Simulation summary

r2SCAN gives hexagonal HfOs2 (P6_3/mmc) a density of states within about 0.4 eV of the Fermi energy of 0.824 states/eV per atom. r2SCAN gives a neutral Te vacancy (4-fold site) in AgCrTe2 (R3m) (28-atom cell, from the pure elements) (remark: doubtful: it includes the strain energy of another functional's geometry) a formation enthalpy of 2.41 eV. PBEsol gives rutile ruthenium oxide a mean atomic volume of 10.3 Å3/atom. Experiment gives it a volume of 10.45 Å³/atom (diffraction). PBEsol predicts that monoclinic ordered InBr0.5I0.5 (C2/m) has a shear sound speed (polycrystalline) of 1.331 km s⁻¹ and a Debye temperature from elastic constants of 138.5 K. PBE predicts that orthorhombic metallic lithium (Li) (Cmcm) has a mean atomic volume of 20.1 Å3/atom. In experiments on Li (Im-3m), the volume is 21.61 Å³/atom (293 K, diffraction). r²SCAN+D3(BJ) gives wolframite-type scandium orthotantalate(010) (P2/c) (5.7 Å thick film) a conduction band minimum below the vacuum level of 2.96 eV. HSE06@PBE gives a sheet of In3Ga3Se4S2 (remark: doubtful) a VBM depth below vacuum of 6.47 eV. PBEsol predicts that the (101) surface of Ba3In2O6 (I4/mmm) (8.2 Å film) has an average nearest-neighbor distance ⟨d_NN⟩ of 2.234 Å, a film thickness (nucleus to nucleus) of 7.642 Å and a minimum nearest-neighbour distance of 2.048 Å. PBEsol predicts that a (010) film of Ca2PdCd (about 8 Å thick (on the ordered crystal's own axes), with Ba for the outermost Ca) (remark: doubtful) has a density of states within about 0.2 eV of the Fermi energy of 0.713 states/eV per atom. r2SCAN gives tetragonal CoNiAl2(110) (P4/mmm) (5.9 Å thick film) a density of states within about 0.2 eV of the Fermi energy of 0.585 states/eV per atom. PW91 predicts that the (001) surface plane of clausthalite (lead monoselenide) (9.2 Å thick film) has a VBM depth below vacuum of 4.56 eV. PET-OMat-S (machine-learned potential) gives the (11-20) surface of VN (P63mc) (8.9 Å film) a γ_surf of 1.22 J/m2. MEAM (force field) gives the (001) surface plane of cubic elemental manganese (Mn) (P4_132) (4.4 Å thick film) a γ_surf of 1.56 J/m2. vdW-DF-cx predicts that Cu substituting for Mg (site 1 of 2) in Mg2CdSnO4 (Pm) (1 in 8) (remark: doubtful) has a calculated maximum bandgap in the neighbourhood of the Fermi energy of 0.759 eV. PBE predicts that monoclinic Na2BiSbO4 (C2) has an a of 7.519 Å, a length of lattice vector b of 7.509 Å, a c lattice constant of 5.814 Å, a crystal density of 5.690 g/cm3, an average nearest-neighbor distance ⟨d_NN⟩ of 2.143 Å and a ∠(a, c) of the conventional cell of 128.4 degrees. PBEsol predicts that a free-standing 2D crystal of BiSbTe3 has a VBM depth below vacuum of 5.18 eV. LDA (VWN) gives the (11-20) surface of γ-MoC (P-6m2) (10.2 Å film) a density of states within about 0.2 eV of the Fermi energy of 0.450 states/eV per atom. PET-MAD-S 1.6 (machine-learned potential) gives neutral germanium on the silicon site (Ge_Si) (site 1 of 2) in trigonal ordered Sn0.125Ge0.625Si0.25 (P3m1) (32-atom supercell, referenced to the pure elements) a formation enthalpy of -0.06 eV. rev-vdW-DF2 predicts that a free-standing 2D crystal of orthorhombic indium monoiodide (InI) (Cmcm) (2L) has a VBM depth below vacuum of 4.96 eV. rVV10 predicts that a free-standing 2D crystal of 1T-tantalum disulphide (5L) has a density of states within about 0.2 eV of the Fermi energy of 0.553 states/eV per atom. PBE gives tetragonal Mg2CdZnO4(110) (P4mm) (6.6 Å thick film) (remark: doubtful: it includes the strain energy of another functional's geometry) a γ_surf of 0.62 J/m2. revPBE gives a free-standing 2D crystal of ordered Mo0.5W0.5S2 a conduction band minimum below the vacuum level of 3.80 eV. PBE gives antimony on the tellurium site (Sb_Te) (site 2 of 2) in monoclinic Sn2Ge4Se3Te3 (Cm) (16.7% Sb-doped) a calculated maximum bandgap in the neighbourhood of the Fermi energy of 0.300 eV and a calculated HOMO-LUMO gap of 0.000 eV. MACE-MPA-0 (machine-learned potential) predicts that trigonal KNa3Te2O6 (P-3) has a highest Γ-point phonon frequency of the simulation cell of 704.9 cm-1.